Calculated properties

| Compound | Space group | System | Functional | Remark | Result | experimental value |
|---|---|---|---|---|---|---|
| monoclinic hafnia | P2₁/c | Y_Hf, on 1 of 8 sublattice sites | DFT-r2SCAN | - | calculated maximum bandgap in the neighbourhood of the Fermi energy 4.467 eV; calculated HOMO-LUMO gap 0.000 eV | undoped HfO2 (monoclinic, P21/c): band gap 5.7 eV |
| cubic STO | Pm3̄m | In_Ti, In doping level: 25% | PBE+U | - | calculated maximum bandgap in the neighbourhood of the Fermi energy 3.147 eV; calculated HOMO-LUMO gap 0.000 eV | undoped SrTiO3 (perovskite, Pm-3m): band gap 3.25 eV (indirect) |
| rhombohedral aluminum carbide | R3̄m | Hg_Al (site 1 of 2), on 1 of 16 sublattice sites | DFT (LDA) | - | calculated maximum bandgap in the neighbourhood of the Fermi energy 0.604 eV; calculated HOMO-LUMO gap 0.000 eV | undoped Al4C3 (R-3m): band gap 2.0 eV (approximate value) |
| monoclinic InGaO3 | C2/m | - | PBE+D3 | - | calculated maximum bandgap in the neighbourhood of the Fermi energy 1.385 eV; calculated HOMO-LUMO gap 1.385 eV | band gap 3.3 eV (β-Ga2O3 type, approximate) |
| rhombohedral ordered MgS₀.₅Se₀.₅ | R3̄m | As_S, on 1 of 8 sublattice sites | DFT-HSE06 | - | calculated maximum bandgap in the neighbourhood of the Fermi energy 2.243 eV; calculated HOMO-LUMO gap 0.000 eV; net μ_spin per cell 1 μ_B; maximum atom-resolved spin moment 0.302 μ_B | - |
| chalcopyrite ZnSnP2 | I-42d | neutral P vacancy, 32-atom cell | DFT-HSE06 | doubtful | calculated maximum bandgap in the neighbourhood of the Fermi energy 0.697 eV; net μ_spin per cell 1 μ_B | undoped ZnSnP2 (I-42d): band gap 1.66 eV (298 K, direct) |
| triclinic ordered Mg₀.₄Cd₀.₆Te | P1 | Se_Te (site 5 of 5), on 1 of 15 sublattice sites | HSE06@PBE | - | calculated maximum bandgap in the neighbourhood of the Fermi energy 1.650 eV; calculated HOMO-LUMO gap 1.650 eV | Mg0.4Cd0.6Te (alloy, F-43m): band gap 2.35 eV (film, 5 K) |
| tetragonal SnTiS₄ | I4̄ | neutral Ti_Sn, 30-atom supercell | DFT-PBE | - | calculated maximum bandgap in the neighbourhood of the Fermi energy 1.159 eV; calculated HOMO-LUMO gap 1.159 eV | - |
| LaAlO3 | Imma | neutral O vacancy (site 2 of 2), 40-atom cell | HSE06@PBE | - | calculated maximum bandgap in the neighbourhood of the Fermi energy 3.171 eV; calculated HOMO-LUMO gap 2.332 eV | undoped LaAlO3 (amorphous): band gap 5.6 eV |
| trigonal HfSiC₂ | P3m1 | P_C (site 6 of 6), P doping level: 5.56% | DFT-PBE | - | calculated maximum bandgap in the neighbourhood of the Fermi energy 0.724 eV; calculated HOMO-LUMO gap 0.000 eV | - |
| tetragonal Zr₂HfSiO₈ | I4̄ | neutral V_O (3-fold site), 24-atom supercell | rSCAN | - | calculated maximum bandgap in the neighbourhood of the Fermi energy 2.495 eV; calculated HOMO-LUMO gap 1.534 eV | - |
| orthorhombic AlBa₃As₃ | Cmce | neutral V_As (next to 2 Al), 28-atom supercell | DFT-r2SCAN | doubtful: the moment doesn't fit the electron count, so bands are partly filled on this k-mesh | calculated maximum bandgap in the neighbourhood of the Fermi energy 0.745 eV; calculated HOMO-LUMO gap 0.000 eV | - |
| monoclinic sodium hydroxide | - | - | DFT (LDA) | - | calculated maximum bandgap in the neighbourhood of the Fermi energy 2.828 eV; calculated HOMO-LUMO gap 2.828 eV | - |
| GaAl5N6 | Cm | - | DFT (LDA) | - | calculated maximum bandgap in the neighbourhood of the Fermi energy 3.624 eV; calculated HOMO-LUMO gap 3.624 eV | - |
| rhombohedral Zn₅Mg₂O₇ | R3m | neutral V_Zn (site 3 of 5), 42-atom supercell | r²SCAN+D4 | - | calculated maximum bandgap in the neighbourhood of the Fermi energy 1.484 eV; calculated HOMO-LUMO gap 0.000 eV | - |
| monoclinic Ta₂Zn₃O₈ | C2/c | - | HSE06@PBE | - | calculated maximum bandgap in the neighbourhood of the Fermi energy 5.499 eV; calculated HOMO-LUMO gap 5.499 eV | band gap 4.5 eV (powder, UV-Vis diffuse reflectance) |
| Ba2TiPbO6 | P4mm | neutral Ba vacancy, 30-atom cell | DFT-r2SCAN | - | calculated maximum bandgap in the neighbourhood of the Fermi energy 1.064 eV | - |
| rhombohedral ordered Sc₀.₅In₀.₅N | R3̄m | Pb_In, biaxial ε_∥ = -2% in (0001) ({111} in cubic indices), 1/7 substitution | DFT-HSE06 | doubtful: a missing or small moment may come from starting with too little spin, or none | calculated maximum bandgap in the neighbourhood of the Fermi energy 1.431 eV; calculated HOMO-LUMO gap 0.000 eV; net μ_spin per cell 0.000 μ_B; maximum atom-resolved spin moment 0.000 μ_B | - |
| GeBi2Te4 | - | neutral Ge-on-Bi antisite (site 1 of 2) in a sheet, 28-atom cell | DFT-PBEsol | - | calculated maximum bandgap in the neighbourhood of the Fermi energy 0.541 eV; calculated HOMO-LUMO gap 0.000 eV | - |
| Cd2ZnS3 | Imm2 | - | PBEsol0 | - | calculated maximum bandgap in the neighbourhood of the Fermi energy 2.885 eV; calculated HOMO-LUMO gap 2.885 eV | - |
| hexagonal cadmium sulphide | - | Sb_S, on 1 of 18 sublattice sites | RPBE | - | calculated maximum bandgap in the neighbourhood of the Fermi energy 0.635 eV; calculated HOMO-LUMO gap 0.000 eV | undoped CdS (wurtzite, P63mc): band gap 2.5 eV |
| tetragonal BiZnCaF | P4/nmm | neutral Ca_Zn, 32-atom supercell | DFT (LDA) | - | calculated maximum bandgap in the neighbourhood of the Fermi energy 0.270 eV; calculated HOMO-LUMO gap 0.270 eV | - |
| Sr2Hf7O16 | R-3 | - | HSE06@PBE | - | calculated maximum bandgap in the neighbourhood of the Fermi energy 6.269 eV; calculated HOMO-LUMO gap 6.269 eV | - |
| lead(II) oxide | - | sheet | DFT-r2SCAN | - | calculated maximum bandgap in the neighbourhood of the Fermi energy 2.965 eV; calculated HOMO-LUMO gap 2.965 eV | - |